DFT results

Task: estimate the r2SCAN result for Ge-site Si in Cu2Sb-type manganese aluminum germanide (doped with 12.5% silicon).
Answer: length of lattice vector a 3.848 angstrom, c-axis lattice parameter 5.961 angstrom, average distance from the dopant site to its 9 nearest neighbors 2.583 angstrom and relative variation of the volume per atom -0.811 %

Q: What does r2SCAN+D3(BJ) give for TaNbW2Se8 in Pmm2, orthorhombic?
A: The length of lattice vector a is 3.373 angstrom, the unit-cell parameter b is 12.95 angstrom and the c-axis lattice parameter is 5.857 angstrom.

Q: What does PBEsol give for Ga-site Cd in GaAlB2N4 in R3m, rhombohedral (substituted fraction x = 1/4)?
A: The length of lattice vector a is 2.865 angstrom, the c-axis lattice parameter is 28.76 angstrom, the average distance from the dopant site to its 4 nearest neighbors is 2.076 angstrom and the relative variation of the volume per atom is 1.924 %.

Q: What does PBEsol give for anticotunnite sodium sulfide?
A: The length of lattice vector a is 7.077 angstrom, the unit-cell parameter b is 4.279 angstrom and the c-axis lattice parameter is 8.339 angstrom.

Task: estimate the r2SCAN result for K3TaO8 in I-42m, tetragonal.
Answer: length of lattice vector a 6.817 angstrom and c-axis lattice parameter 7.762 angstrom
Measurements on it find a = 6.8 Å (powder X-ray diffraction).

Task: estimate the PBE result for wurtzite boron nitride.
Answer: length of lattice vector a 2.553 angstrom, c-axis lattice parameter 4.222 angstrom, crystal density 3.458 g/cc, nearest-neighbor distance averaged over all atoms 1.566 angstrom and shortest interatomic distance 1.566 angstrom
In experiments on it, a = 2.55, c = 4.215 Å (wurtzite (B4), X-ray powder diffraction) and the density is 3.48 g/cm³ (wurtzite, 300 K).

Q: What does PBE give for monoclinic zirconia?
A: The length of lattice vector a is 5.190 angstrom, the unit-cell parameter b is 5.243 angstrom, the c-axis lattice parameter is 5.379 angstrom and the interaxial angle β in the conventional cell is 99.68 deg.
Experimentally, it has a = 5.147, b = 5.204, c = 5.313 Å (X-ray powder diffraction, on the paper's own axes).

Q: What does PBE give for K2LiAlH6 in R-3m, rhombohedral?
A: The length of lattice vector a is 5.615 angstrom and the c-axis lattice parameter is 27.33 angstrom.

Q: What does PBEsol give for GeTiO4 in P321, trigonal?
A: The length of lattice vector a is 5.301 angstrom, the c-axis lattice parameter is 9.566 angstrom, the crystal density is 2.632 g/cc, the nearest-neighbor distance averaged over all atoms is 1.769 angstrom and the average nearest-neighbor distance around Ge (CN = 4) is 1.749 angstrom.

Q: What does PBE give for Hf2TiCN2 in Imm2?
A: The length of lattice vector a is 3.178 angstrom, the unit-cell parameter b is 4.510 angstrom and the c-axis lattice parameter is 9.529 angstrom.

Task: estimate the PBEsol result for cubic BaSnO3 in Pm-3m.
Answer: length of lattice vector a 4.123 angstrom, crystal density 7.202 g/cc, nearest-neighbor distance averaged over all atoms 2.232 angstrom and average nearest-neighbor distance around Sn (CN = 6) 2.062 angstrom
Experimentally, it has a = 4.116 Å (cubic) and a density of 7.24 g/cm³.

Q: What does PBE give for Li2RhPtGa4 in R-3m, rhombohedral?
A: The length of lattice vector a is 4.334 angstrom and the c-axis lattice parameter is 21.31 angstrom.